Simulation summary

When GaAlSb2 (P-4m2) is calculated with HSE06@PBE, the calculated minimum direct energy gap is 1.140 eV.

When zinc blende CdTe (ε_biax = +3.6% in the (001) plane) is calculated with r2SCAN, the calculated minimum direct energy gap is 0.918 eV. Experiment gives unstrained CdTe (F-43m) a band gap of 1.4 eV (298 K, direct).

When Al1 H3 (R-3c) (ε_biax = +1.5% in the (0001) plane) is calculated with HSE06@PBE, the calculated minimum direct energy gap is 3.709 eV. Experiment gives unstrained Al1 H3 (R-3c) an optical gap of 3.72 eV (powder, UV-vis diffuse reflectance absorption edge).

We ran GW (G0W0@PBE) on ordered AlP0.5As0.5 (P3m1) (+2.4% biaxial (11-20) strain at constant perpendicular cell length) and found that its calculated minimum direct energy gap is 2.445 eV.

When Pb1 S3 Ti1 (P4mm) is calculated with r2SCAN, the calculated minimum direct energy gap is 0.893 eV.

We ran PBE0 on ordered Sc0.25In0.5Al0.25N (Cmmm) and found that its calculated minimum direct energy gap is 2.941 eV.

When zinc-blende MgSe (F-43m) is calculated with HSE06@PBE, the calculated minimum direct energy gap is 3.564 eV. In the lab, MgSe (F-43m) shows a band gap of 4.05 eV (zinc blende, 300 K).

We ran GW (G0W0@PBE) on delta-HAlO2 (Pmn2_1) and found that its calculated minimum direct energy gap is 8.877 eV.

We ran PBE on Ca1 P2 Zn2 (P-3m1) (external pressure of 20 GPa) and found that its calculated minimum direct energy gap is 1.454 eV.

We ran PBE on Al1 B1 N2 (P-4m2) (ε_biax = +1% in the (110) plane) and found that its calculated minimum direct energy gap is 3.057 eV.

When K2 Se1 (Fm-3m) (constrained to the K2S lattice) is calculated with GW (G0W0@PBE), the calculated minimum direct energy gap is 4.339 eV.

When ZB InP (uniaxial strain ∥ [111]: +1%) is calculated with GW (G0W0@PBE), the calculated minimum direct energy gap is 1.127 eV. Experiment gives unstrained InP (zincblende, F-43m) a band gap of 1.34 eV (300 K, direct).